Compound; Symmetry; Case; Theory; Remark; Result; experiment
monoclinic Ga3P2As(100); C2/m, No. 12; 11.8 Å thin film; HSE; -; calculated Eg^dir 1.464 eV; -
trigonal Y2CF2(11-20); P-3m1, No. 164; 9.1 Å thin film; r2SCAN+D3(BJ); -; calculated Eg^dir 1.220 eV; -
SrZn2As2; -; (100) surface slab, ≈8-Å-thick layer with the outermost As substituted by P, indices in the ordered crystal's lattice basis; HSE; -; calculated Eg^dir 0.481 eV; -
trigonal InB2P2As(11-20); P3m1, No. 156; 3.5 Å thin film; HISS; -; calculated Eg^dir 2.329 eV; -
MgGa2SiAs4; I-42m; -; vdW-DF3-opt2; -; calculated Eg^dir 0.632 eV; -
monoclinic ZrBrCl; P2_1/m, No. 11; two-dimensional structure, 1L; HSE06+D3; -; "calculated Eg^dir 1.149 eV; orientationally averaged effective hole mass (harmonic average) 0.948 mₑ"; -
orthorhombic CoPS; Pmn2_1, No. 31; -; HSE; -; calculated Eg^dir 1.922 eV; -
monoclinic Sr4BiBr5(100); C2/m, No. 12; 9.2 Å thin film; HISS+SOC; -; calculated Eg^dir 2.002 eV; -
monoclinic SrMg2Bi2(110); C2/m, No. 12; 9.0 Å thin film; HSE; -; calculated Eg^dir 1.227 eV; -
tetragonal Mg2Zn3Se5(100); I-4m2, No. 119; 6.1 Å thin film; GGA-PBEsol; -; calculated Eg^dir 1.824 eV; -
CuPS; Pnma; (010) surface, 7.1 Å film; HSE; -; calculated Eg^dir 0.202 eV; -
monoclinic SnPtSe4; C2/m, No. 12; two-dimensional structure, 2L; HSE; -; calculated Eg^dir 1.684 eV; -
trigonal LaLuO3(11-20); P3m1, No. 156; 3.7 Å thin film; HSE06@PBE; -; calculated Eg^dir 4.573 eV; bulk LaLuO3 (perovskite, Pnma): optical gap 5.6 eV
BeCN2; I-42d; (110) surface, 10.9 Å film; HSEsol; -; calculated Eg^dir 5.757 eV; -
monoclinic AuAgBiSe3(010); P2_1/m, No. 11; 8.2 Å thin film; HSE; -; calculated Eg^dir 1.428 eV; -
SiGe; Pnnm; -; r²SCAN; -; calculated Eg^dir 0.908 eV; -
monoclinic Ba2ThCu2Se5(010); C2/m, No. 12; 6.3 Å thin film; HSEsol; -; calculated Eg^dir 1.030 eV; -
orthorhombic AgGaS2(010); Pna2_1, No. 33; 11.9 Å thin film; HISS; -; calculated Eg^dir 3.223 eV; AgGaS2 (Pna21): band gap 2.7 eV (nanostructure, 295 K, optical absorption)
orthorhombic Ca2MgSe3; Immm, No. 71; -; HSE; -; calculated Eg^dir 3.375 eV; -
rhombohedral OsTlO3(11-20); R-3, No. 148; 10.9 Å thin film; HISS; doubtful: the gap is so narrow that the bands may be crossed or inverted; calculated Eg^dir 0.126 eV; -
tetragonal Cs2SnCl4Br2; I4/mmm, No. 139; -; HSEsol; -; calculated Eg^dir 3.422 eV; -
trigonal AlAsSiS; P3m1, No. 156; two-dimensional structure, 3L; HSE06+D3; -; calculated Eg^dir 1.784 eV; -
monoclinic In3BAs2Sb2(010); Cm, No. 8; 10.5 Å thin film; GGA-PBEsol; -; calculated Eg^dir 0.629 eV; -
orthorhombic BeZnS2(100); Pmn2_1, No. 31; 10.8 Å thin film; HSE12s; -; calculated Eg^dir 4.200 eV; -
Cs2BaCd2Se4; C2/m; (010) surface, 6.7 Å film; GGA-PBEsol; -; calculated Eg^dir 0.475 eV; -
trigonal ThCu2P2(11-20); P-3m1, No. 164; 7.9 Å thin film; GGA-PBEsol; -; calculated Eg^dir 0.689 eV; -
trigonal RaAs2O6(10-11); P-31m, No. 162; 10.4 Å thin film; HISS+SOC; -; calculated Eg^dir 5.795 eV; -
monoclinic SnGeSe3; P2_1/c, No. 14; -; HSE; -; calculated Eg^dir 1.738 eV; -
CaGeSeO6; P312; (11-20) surface, 4.9 Å film; MS0; -; calculated Eg^dir 3.291 eV; -
Cd3Zn2S5; -; (100) surface slab, around 8 Å thick, {110} surface in the parent cubic setting, substitutional Se on the outermost S sites; r²SCAN; -; calculated Eg^dir 2.074 eV; -
orthorhombic AgAlTe2(110); Pmn2_1, No. 31; 7.9 Å thin film; HSE; -; calculated Eg^dir 2.465 eV; bulk AgAlTe2 (I-42d): band gap 2.27 eV (300 K, room-temperature measurement quoted from Tell et al.)
monoclinic Pb5STe4(010); C2/m, No. 12; 6.7 Å thin film; r2SCAN+rVV10; -; calculated Eg^dir 0.320 eV; -